Hf3 S5 Se1, ultrathin sheet / r2SCAN / average electron effective mass: 0.45 m₀
c-Si / WC / total energy with respect to the R-3 structure: -119.5 meV per atom
TaN (space group P63/mmc) / PBEsol / volume per atom: 10.5 A^3/atom [experiment: volume = 9.89 Å³/atom (diffraction)]
α-Ta2C (space group P-3m1), -1.5% biaxial strain in the (0001) plane / PET-MAD-S 1.6 (machine-learned potential) / volume per atom: 13.6 A^3/atom [experiment: unstrained Ta2C (P-3m1): volume = 13.77 Å³/atom (293 K, diffraction)]
Hf1 Nb1 Si3 Ta1 (space group No. 107) / PBEsol / formation energy from the elements: -0.30 eV per atom
Si8 Ti7 Zr1 (space group No. 38), biaxial ε_∥ = -0.8%, (100) plane / PBE / density of states within about 0.4 eV of the Fermi energy: 0.580 states/eV per atom
Ge1 O6 Si2 (space group No. 5), biaxial ε_∥ = -2.4%, (001) plane / PBEsol / a-axis lattice constant: 8.458 Å / lattice parameter b: 4.813 Å / cell length c: 5.559 Å / D_calc: 3.300 g/cm^3 / nearest-neighbor distance averaged over all atoms: 1.638 Å / distance from germanium to the closest atom in its first coordination shell: 1.738 Å
Ba3SrZr2O8 (space group Amm2) / MACE-MPA-0 (machine-learned potential) / formation energy from the elements: -3.19 eV per atom
Ru4GeSi3 (space group R3) / PET-OMat-S (machine-learned potential) / frequency of the lowest Γ-point optical mode (negative values denote imaginary frequencies): 136.2 cm⁻¹
S2 Zr1, ultrathin sheet / optB88-vdW / computed direct band gap: 1.697 eV
AgAuSb (space group P4/nmm) / LDA / formation energy from the elements: 0.13 eV per atom
Ge3 N8 Si3 (space group No. 174), biaxial ε_∥ = +1.5%, (0001) plane / PBE / average electron effective mass: 0.35 m₀